Compound & Space group & System & Theory & Remark & Result & expt. \\
\hline
MgCaOS & #160 & - & PBEsol & - & average volume per atom 15 Å^3/atom & - \\
MgLaScO4 & I4mm & - & CHGNet 0.3.0 (machine-learned potential) & - & lowest zone-center optical phonon frequency (negative if imaginary) -230.3 1/cm & - \\
CdZn₂CuO₄ & #6 & - & PBEsol & - & magnetization M 0.1 μ_B/atom & - \\
GeBi2Ga2Te7 & P3m1 & - & r2SCAN+rVV10 & doubtful: two programs disagree under rev-vdW-DF2 & c 23.92 Å & - \\
ordered Sn₀.₂₅Ge₀.₇₅Te & #12 & - & r2SCAN & - & lattice constant a 14.23 Å; b 4.294 Å; c 7.458 Å; volumetric mass density 6.272 g/cm³; mean distance to the closest neighbouring atom 2.976 Å; conventional unit-cell parameter β 100.2 degrees & - \\
CsCl-type ZnAg & - & - & r2SCAN & - & average volume per atom 16 Å^3/atom & volume = 15.72 Å³/atom (diffraction) \\
ReW₃Se₈ & #187 & ε_[112̄0] = +0.8%, uniaxial & PBE+D3(BJ) & - & average volume per atom 20 Å^3/atom & - \\
pyrochlore Ti₂Yb₂O₇ & - & - & MACE-MPA-0 (machine-learned potential) & - & E_form -3.0 eV per atom & - \\
TiPtSi & Pnma & - & PBE & - & average volume per atom 15 Å^3/atom & - \\
AlRuBi₂O₆ & #123 & - & PBE & - & volumetric mass density 9.046 g/cm³; mean distance to the closest neighbouring atom 2.075 Å; lattice constant a 5.542 Å; c 3.838 Å; ⟨d⟩ from the Ru site to its 6 NNs 1.984 Å & - \\
BN & #187 & - & GLLB-SC & - & computed minimum direct energy gap 7.544 eV & BN (hexagonal (h-BN), P63/mmc): smallest direct gap = 6.4 eV (film, 300 K, photocurrent spectroscopy) \\
WMoAl10 & P312 & - & EAM (force field) & - & bulk modulus B 69 GPa & - \\
Cu3Al & P4/mmm & -1.5% uniaxial strain along [001] & PET-OMat-S (machine-learned potential) & - & average volume per atom 12 Å^3/atom & - \\
SiO₂ & #152 & under biaxial strain of +3.6% in the (0001) plane, other dimensions fixed & LDA & - & E(ε) − E(0) 6.293 meV per atom; direction-averaged in-plane stress σ_ip (positive for tension) 2.554 GPa & - \\
MoNbSe₂Te₂ & #10 & - & SevenNet-l3i5 (machine-learned potential) & - & lowest zone-center optical phonon frequency (negative if imaginary) -104.7 1/cm & - \\
Al₃In₃PAs₅ & #156 & (0001) in-plane biaxial strain of +1.5% & LDA & - & average volume per atom 25 Å^3/atom & - \\
bcc Fe & #229 & initial structure: BCC & PBE & - & Poisson's ratio (Hill) 0.308; longitudinal wave velocity of the polycrystalline aggregate 6.041 km s⁻¹; speed of sound (shear waves, polycrystal) 3.182 km s⁻¹; θ_D from elastic constants 471.4 K & Poisson's ratio = 0.29 (α, bcc), longitudinal speed of sound = 5.94 km/s (polycrystal), transverse speed of sound = 3230 m/s (from measured elastic properties), Debye temperature = 460 K (α, calorimetric, specific heat) \\
Pt5GaP & P4/mmm & - & PBE & - & electronic DOS in a window of about ±0.2 eV centered on the Fermi energy 0.161 states/eV per atom & - \\
MoW₂Te₂SSe₃ & - & nanosheet, +1.5% in-plane biaxial strain & PBEsol & doubtful & ionization energy 5.1 eV & - \\
ZrAg₂SrSe₄ & #35 & - & r2SCAN & doubtful: it relaxed to a cell whose proportions differ from the given one's by over 8% & computed minimum direct energy gap 0.966 eV & - \\
GeSi₈C & #44 & - & PBE & - & average volume per atom 18 Å^3/atom & - \\
PbSi₄ & #119 & - & PBEsol & - & average volume per atom 23 Å^3/atom & - \\
ordered Cd₀.₅Mg₀.₂₅Zn₀.₂₅Te & #40 & - & PET-OMat-S (machine-learned potential) & - & average volume per atom 34 Å^3/atom & - \\
cuprite-type Ag₂O & - & - & r2SCAN & - & lowest zone-center optical phonon frequency (negative if imaginary) 45.35 1/cm & - \\
PbBa₄O₅ & #139 & - & PBE & - & average volume per atom 21 Å^3/atom & - \\
ordered Ga₀.₅In₀.₅N & #8 & - & PBE & - & volumetric mass density 6.423 g/cm³; mean distance to the closest neighbouring atom 2.021 Å; lattice constant a 11.21 Å; b 3.374 Å; c 5.899 Å; conventional unit-cell parameter β 99.80 degrees & - \\
B2CSe & P3m1 & - & PBE & - & m_e* 0.85 m₀ & - \\
WS2 & - & sheet & PBEsol & - & E_form -0.7 eV per atom & - \\
ordered PbHf₀.₅Ti₀.₅O₃ & #123 & P = 4 GPa & PBE & - & relative volume change -2.249 % & - \\
Zn₂GeO₃ & #156 & - & rev-vdW-DF2 & - & E_form -1.3 eV per atom & - \\
InTe & #194 & (0001) in-plane biaxial strain of -2.4% & PBEsol+D3(BJ) & - & E(ε) − E(0) 8.487 meV per atom; direction-averaged in-plane stress σ_ip (positive for tension) -1.824 GPa & - \\
NbBiBa₂O₆ & #25 & - & rVV10 & - & average volume per atom 18 Å^3/atom & - \\